{"formula": "HAuO2", "sg": "Pmn21", "xc": "DFT-LDA", "remark": "doubtful: the cell's symmetry or starting geometry may have kept it from a lower structure", "density of electronic states g(E) within roughly 0.2 eV on either side of the Fermi level [states/eV per atom]": 0.386}
{"formula": "calcium bromide chloride", "sg": "P2/m", "case": "+2.4% biaxial strain in the (001) plane, other dimensions held", "xc": "DFT (PBEsol)", "theoretical direct gap Eg,dir [eV]": 4.676}
{"formula": "TaWRh6", "sg": "P4/mmm", "xc": "PET-OMat-S (machine-learned potential)", "formation energy per atom [eV atom⁻¹]": -0.43}
{"formula": "ordered AlP0.8As0.2", "sg": "I-4", "xc": "PET-MAD-S 1.6 (machine-learned potential)", "atomic volume [A^3/atom]": 21.0}
{"formula": "ZrNb2N3", "sg": "Immm", "case": "+2.4% biaxial strain in the (100) plane", "xc": "PET-OMat-S (machine-learned potential)", "strain energy Es [meV/atom]": 18.52, "average of the two in-plane principal stresses (tension taken as positive) [GPa]": 10.49}
{"formula": "beta-pyrochlore CsOs2O6", "case": "-1.5% biaxial strain in the (001) plane", "xc": "DFT (PBE)", "density of electronic states g(E) within roughly 0.4 eV on either side of the Fermi level [states/eV per atom]": 0.613, "strain energy Es [meV/atom]": 5.534, "average of the two in-plane principal stresses (tension taken as positive) [GPa]": -4.075}
{"formula": "SnPbSTe", "sg": "R3m", "xc": "LAK", "theoretical direct gap Eg,dir [eV]": 0.591}
{"formula": "CsRbTeI6", "sg": "F-43m", "xc": "DFT (PBEsol)", "electron band mass [m_e]": 0.23}
{"formula": "Al3B5As8", "sg": "Pmm2", "xc": "optB88-vdW", "hole conductivity effective mass (directional harmonic mean) [m_e]": 0.440}
{"formula": "ordered Cd0.75Zn0.25Se0.5Te0.5", "sg": "Cm", "case": "-2% uniaxial strain along [001]", "xc": "DFT (PBE)", "hole conductivity effective mass (directional harmonic mean) [m_e]": 0.156, "strain energy Es [meV/atom]": 1.792, "stress along the uniaxial loading direction (positive for tension) [GPa]": -0.847}
{"formula": "GaAlNSb", "sg": "Pmm2", "xc": "DFT-LDA", "density of electronic states g(E) within roughly 0.2 eV on either side of the Fermi level [states/eV per atom]": 0.333, "average band velocity magnitude at EF [10⁵ m/s]": 7.341}
{"formula": "Ge3Hf3N8", "sg": "Cc", "xc": "SevenNet-0 (machine-learned potential)", "remark": "without LO-TO splitting", "ω_max(Γ) [cm^-1]": 809}
{"formula": "WPt", "sg": "P4/mmm", "case": "-3% uniaxial strain along [110]", "xc": "PET-OMat-S (machine-learned potential)", "remark": "without LO-TO splitting", "ω_max(Γ) [cm^-1]": 158}
{"formula": "CrTe2", "case": "sheet, +1% uniaxial strain in its plane, at right angles to a shortest lattice vector", "xc": "CHGNet 0.3.0 (machine-learned potential)", "strain energy Es [meV/atom]": 0.144, "uniaxial membrane stress (negative in compression) [N/m]": 0.099}
{"formula": "IrPt2", "sg": "Immm", "case": "+3% biaxial strain in the (001) plane", "xc": "revTPSS", "average band velocity magnitude at EF [10⁵ m/s]": 3.399}
{"formula": "ScPbSe2I", "sg": "I-4m2", "xc": "DFT-LDA", "theoretical energy band gap [eV]": 0.77}
{"formula": "chalcopyrite AGSe", "sg": "I-42d", "xc": "PET-MAD-S 1.6 (machine-learned potential)", "atomic volume [A^3/atom]": 24.9, "measured": "volume = 24.26 Å³/atom (diffraction)"}
{"formula": "ordered CoPtSi0.5Ge0.5", "sg": "Pm", "xc": "BLYP", "density of electronic states g(E) within roughly 0.4 eV on either side of the Fermi level [states/eV per atom]": 0.674, "degree of spin polarisation around EF [%]": -32.14, "maximum spin magnetic moment on a single atom [Bohr magnetons]": 0.819}
{"formula": "SnSi5C4Ge2", "sg": "P3m1", "xc": "rev-vdW-DF2", "density of electronic states g(E) within roughly 0.4 eV on either side of the Fermi level [states/eV per atom]": 0.159}
{"formula": "BiAlO2Te", "sg": "I4mm", "xc": "r2SCAN meta-GGA", "atomic volume [A^3/atom]": 18.7}
{"formula": "wurtzite CdS", "sg": "P63mc", "xc": "DFT-LDA", "remark": "doubtful", "average high-frequency dielectric constant": 6.737, "measured": "electronic permittivity = 5.3"}
{"formula": "Co3PdMn2", "sg": "P3m1", "xc": "DFT (PBE)", "remark": "doubtful: the cell isn't fully relaxed", "atomic volume [A^3/atom]": 11.7}
{"formula": "Cu6Hg3As4S12", "sg": "R3", "case": "+3% uniaxial strain along [0001], other dimensions held", "xc": "GLLB-SC", "theoretical energy band gap [eV]": 1.06}
{"formula": "BeHgZn2Te4", "sg": "I-42m", "xc": "DFT (PBEsol)", "atomic volume [A^3/atom]": 27.9}